Compound & Symmetry & expt. & Method & Volume per atom [Å³ per atom] \\
\hline
kesterite Cu2ZnGeS4 & I-4 & - & rev-vdW-DF2 & 18.8 \\
CuF & F-43m & - & r2SCAN & 13.6 \\
KCu4AsS4 & P21 & volume 19.65 Å³/atom (293 K, diffraction) & rVV10 & 20.0 \\
defect chalcopyrite zinc selenogallate & I-4 & - & HSE06 & 24.5 \\
uranium disilicide (USi$_{2}$) & I4$_{1}$/amd & volume 18.14 Å³/atom (diffraction) & RPBE & 18.5 \\
beryllium (Be) & P6$_{3}$/mmc & volume 8.11 Å³/atom (diffraction) & B3LYP & 7.8 \\
La3Ni & Pnma & - & AM05 & 28.2 \\
chalcopyrite copper aluminum telluride & - & - & MS2 & 26.8 \\
wolframite-type magnesium molybdate & - & MgMoO4 (C2/m): volume 13.23 Å³/atom (293 K, diffraction) & revPBE & 11.5 \\
rutile CrO2 & P42/mnm & volume 9.50 Å³/atom (diffraction) & r²SCAN+rVV10 & 9.3 \\
orthorhombic platinum monosilicide & - & volume 14.79 Å³/atom (diffraction) & PBE+D3 & 14.9 \\
CoPt3 & Pm-3m & volume 14.06 Å³/atom (diffraction) & HSE06+D3 & 14.1 \\